First-principles data

Co4RuSi10 in R-3m, #166, -3% strain applied along the [0001] axis by DFT-PBE -> density of states within about 0.4 eV of the Fermi level 0.390 states/eV per atom, energy relative to the unstrained cell 6.773 meV/atom, uniaxial stress, positive in tension -5.056 GPa
S2W in P63/mmc, #194, biaxial ε∥ = -3%, (0001) plane by PBE+D3(BJ) -> lowest optical phonon at the zone centre (negative if imaginary) 30.99 cm⁻¹, mean electronic relative permittivity 11.55, long-wavelength refractive index (mean over directions) 3.399, birefringence (extraordinary less ordinary index) -1.045 [observed: S2W (P63/mmc): size of the birefringence 1.31 (roughly, optically negative, for light of 1,550 nm, by spectroscopic ellipsometry, on exfoliated multilayer flakes); unstrained S2W (3R, R3m): electronic permittivity 19 (in the basal plane, 298 K, derived from reflectance at 0.83 um); unstrained S2W (layered, uniaxial, P63/mmc): refractive index 2.44 (at 1550 nm, along c, spectroscopic ellipsometry)]
CaClF in P63/mmc, #194, under biaxial strain of +2% in the (11-20) plane, other dimensions fixed by DFT-PBE -> energy relative to the unstrained cell 4.474 meV/atom, mean in-plane stress, positive in tension 1.807 GPa
B1 AsY by DFT-PBE -> density 5.500 g/cm³, mean distance to the nearest neighbour 2.913 Å, lattice constant a 5.827 Å, mean distance from the As site to its 6 nearest neighbours 2.913 Å [observed: density 5.59 g/cm³ (cubic), a = 5.786 Å (NaCl type)]
Nb7Ti in P2/m, #10 by DFT-r2SCAN -> calculated band gap 0.0 eV [observed: Nb0.875Ti0.125 (alloy, Im-3m): band gap 0 eV (a metal, no gap)]
Mn2SeSO8 in Amm2, +2% biaxial strain in the (001) plane, other dimensions held by DFT-r2SCAN (remark: doubtful) -> energy relative to the unstrained cell 4.384 meV/atom
CdGaInO4 in R3m, #160, +2.25% shear, axes [1-100] and [11-20] by DFT-PBE (remark: doubtful: differences from other cells or methods may come from unequal k-meshes, smearings or other settings) -> electron effective mass 0.13 m_e
MnFe7 in Cmmm by DFT-PBEsol -> density of states within about 0.2 eV of the Fermi level 1.022 states/eV per atom, spin polarisation near the Fermi level 45.62 %, largest spin moment on one atom 2.141 μB
GeMg4N8Si2Sn in P1, #1, +1.5% strain applied along the [100] axis by DFT-PBE -> energy relative to the unstrained cell 1.764 meV/atom, uniaxial stress, positive in tension 3.314 GPa
TiFe6Si6 in P6/mmm by PW91 -> density of states within about 0.4 eV of the Fermi level 0.817 states/eV per atom, spin polarisation near the Fermi level -35.78 %, largest spin moment on one atom 1.312 μB
D019 GaTi3 in P63/mmc, #194, +0.75% strain applied along the [11-20] axis by AM05 -> energy relative to the unstrained cell 0.172 meV/atom, uniaxial stress, positive in tension 0.775 GPa
BrCsI2Sn perovskite in P4/mmm, #123 by HSE06@PBE -> calculated smallest direct gap 0.785 eV [observed: BrCsI2Sn (alloy, Pm-3m): band gap 1.41 eV (film, 295 K, diffuse reflectance)]
karrooite (MgTi2O5) in Cmcm, +2% biaxial strain in the (100) plane by DFT-PBEsol -> volume 12 Å³/atom [observed: unstrained MgTi2O5 (Cmcm): volume 11.37 Å³/atom (diffraction)]
Co4Cu3FeMn4Ni4 in I4mm, #107, at 10 gigapascals by DFT-PBE -> volume 11 Å³/atom
MgZn5S6 in Cm, at 2 GPa by MACE-MPA-0 (machine-learned potential) -> volume 20 Å³/atom
rock-salt PbSe in Fm-3m, +1.6% biaxial strain in the (001) plane by DFT-r2SCAN -> calculated band gap 0.7 eV [observed: unstrained PbSe (Fm-3m): band gap 0.27 eV (powder, diffuse reflectance)]
rhombohedral KNbO3 by DFT-PBE (remark: doubtful) -> hole mass (harmonic mean over directions) 1.749 m_e
RbBiRu2O6 in P4/mmm by DFT-r2SCAN -> volume 12 Å³/atom
N3NbTaV in P-6m2, #187, P-6m2 ordering, 14% unlike pairs by DFT-r2SCAN -> volume 10 Å³/atom
Al2GaInSb4 in Cm, #8 by PET-MAD-S 1.6 (machine-learned potential) -> shear modulus (Hill average) 24.80 GPa, Young's modulus (Hill average) 63.37 GPa
anti-Ruddlesden–Popper As2Ba4O in I4/mmm, #139 by DFT (LDA) -> electron effective mass 0.21 m_e
BiGeSbTe4 in R-3m, #166, at 2 gigapascals by DFT (LDA) (remark: doubtful: the gap is so narrow that the bands may be crossed or inverted) -> calculated band gap 0.1 eV [observed: BiGeSbTe4 (trigonal, R-3m) at ambient pressure: band gap 0.2 eV]
Ni2TiZn in Fm-3m, #225 by rev-vdW-DF2 -> volume 12 Å³/atom
AuNiSn2 in P-3m1, #164 by PW91 -> density of states within about 0.2 eV of the Fermi level 0.474 states/eV per atom, mean Fermi velocity 7.121 10⁵ m/s
MgO6Zn5 in P3m1, #156, -3% strain applied along the [1-100] axis by DFT-PBEsol -> energy relative to the unstrained cell 3.991 meV/atom, uniaxial stress, positive in tension -3.355 GPa
C4PbSi3 in P3m1, #156, +1.5% strain applied along the [11-20] axis by MACE-MPA-0 (machine-learned potential) -> lowest optical phonon at the zone centre (negative if imaginary) 88.61 cm⁻¹
InMnO3 in P63/mmc, -1.6% biaxial strain in the (0001) plane by DFT (LDA) (remark: not the ground state) -> density of states within about 0.2 eV of the Fermi level 0.176 states/eV per atom, spin polarisation near the Fermi level 8.11 %, largest spin moment on one atom 3.610 μB [observed: unstrained InMnO3 (hexagonal manganite, P63cm): ordered moment 3.25 μB (for Mn, 1.5 K, neutron powder diffraction)]
BaO6PbZr2 in P4/mmm, #123 by DFT (LDA) (remark: doubtful) -> hole mass (harmonic mean over directions) 1.496 m_e
HfNiSi2 in P4/mmm, #123 by WC -> volume 14 Å³/atom
AlInN4Sc2 in P4/mmm, #123, -0.5% strain applied along the [001] axis by DFT-PBEsol -> mean transverse strain 0.126 %
Sn2Ga2O5 in P-3m1, on the lattice of Ge2Ga2O5 by rev-vdW-DF2 (remark: doubtful) -> density of states within about 0.2 eV of the Fermi level 0.130 states/eV per atom
I3PbTl in Pm-3m, #221 by DFT-r2SCAN -> formation energy -0.8 eV/atom